CoIrMn$_2$ (C2/m, #12), external pressure of 7.5 GPa by LDA (remark: not the ground state) => net magnetization 0.0 μB/atom
Cr$_9$YSi$_4$ (I4/mcm, #140) by PBE => net magnetization 0.0 μB/atom
NiFe (Pm-3m), at 7.5 GPa by LDA => net magnetization 1.7 μB/atom [lab value: Fe0.5Ni0.5 (alloy, Fm-3m) at ambient pressure: saturation moment per atom = 1.69 μB (experimental value quoted from Swartzendruber et al.)]
brezinaite (Cr$_3$S$_4$) by LAK (remark: not the ground state) => net magnetization 1.4 μB/atom
Ga$_2$CoO$_4$ (Fd-3m, #227), +2% uniaxial strain parallel to [110] by PBE => net magnetization 0.0 μB/atom
Ru5Co (P-3m1) by PBE => net magnetization 0.2 μB/atom
VOCl, sheet, -2% biaxial strain in its plane by r2SCAN+rVV10 => net magnetization 0.7 μB/atom
Ba2LaNi3O7 (Pmmm) by r2SCAN+rVV10 => net magnetization 0.3 μB/atom
Co$_9$Rh$_2$Ir (P-62m, #189), +2.25% biaxial strain parallel to (0001) by PBE => net magnetization 1.4 μB/atom
CoMnSeTe, atomically thin sheet by LDA => net magnetization 0.2 μB/atom
NbMnAs$_2$ (P-3m1, #164), +2% biaxial strain parallel to (0001) by PBE (remark: doubtful: it relaxed to a cell whose proportions differ from the given one's by over 8%) => net magnetization 0.9 μB/atom
Fe$_2$BiLaO$_6$ (R3, #146), +1% biaxial strain parallel to (0001) by PBE => net magnetization 0.0 μB/atom